| formula | symmetry | system | method | remark | result | experiment |
|---|---|---|---|---|---|---|
| magnesium germanide (Mg₂Ge) | P4/nmm, #129 | - | MACE-MPA-0 (machine-learned potential) | - | volume 20.5 Å^3/atom | - |
| FeSi-type ruthenium monosilicide | P2₁3, #198 | +3% uniaxial strain along [001] | r2SCAN | without LO-TO splitting | highest-frequency Γ mode without LO–TO splitting 444 cm-1 | - |
| CrAu₅ | P2/m, #10 | - | r2SCAN | not the ground state | net magnetization 0.73 μ_B/atom | - |
| PdMgF₆ | R3̄, #148 | - | PBEsol | - | volume 12.2 Å^3/atom | volume = 12.06 Å³/atom (diffraction) |
| Hf₃TiCN₃ | P4mm, #99 | - | LDA | - | N(E) within ~0.2 eV of EF 0.322 states/eV per atom | - |
| BaAl₂ZrO₆ | P3̄m1, #164 | on the lattice of PbAl2ZrO6 | rSCAN | - | calculated energy gap 2.40 eV | - |
| Pb₂SnSe₂Te | P3̄m1, #164 | +3% biaxial strain in the (10-10) plane | r2SCAN+SOC | - | E_strained − E_unstrained 12.76 meV/atom; mean in-plane stress σ∥ (positive = tensile) 2.186 GPa | - |
| ordered InP₀.₆Sb₀.₄ | I4̄m2, #119 | - | r2SCAN | - | volume 29.3 Å^3/atom | - |